formula  symmetry  method  bulk modulus [GPa]  experiment
Ba6Pd2Ag  P-31m, no. 162  r2SCAN meta-GGA  17  -
L12 HfIr3  -  r2SCAN meta-GGA  301  bulk modulus 297.9 GPa (sound velocity)
Hf2TaGe2  P4/mbm, no. 127  r2SCAN meta-GGA  165  -
AgCd2InSe4  I-42m, no. 121  r²SCAN+rVV10  54  -
K2ZnSnTe4  I-42m  r²SCAN+rVV10  22  -
Cu15Si4-type Li15Ge4  -  r2SCAN meta-GGA  29  -
BeCdSn2P4  I-4  r²SCAN+rVV10  74  -
NiGa31Sb24As8  Cm, no. 8  r²SCAN+rVV10  60  -
CrB-type niobium monoboride  -  r²SCAN+rVV10  277  -
ZnAlAsSe  R3m, no. 160  r²SCAN+rVV10  72  -
CsYZnSe3  Cmcm, no. 63  r²SCAN+rVV10  29  -
V6CoNi  Pm-3, no. 200  r2SCAN meta-GGA  222  -
CoNi2B  Pnma, no. 62  r2SCAN meta-GGA  239  -
Ti2In2N  R-3m  r2SCAN meta-GGA  116  -
B2 MgAg  Pm-3m, no. 221  r2SCAN meta-GGA  71  bulk modulus 68.6 GPa (beta', single crystal, 77 K, from single-crystal elastic constants)
Y(SH)2Cl  P21/m, no. 11  r²SCAN+rVV10  28  -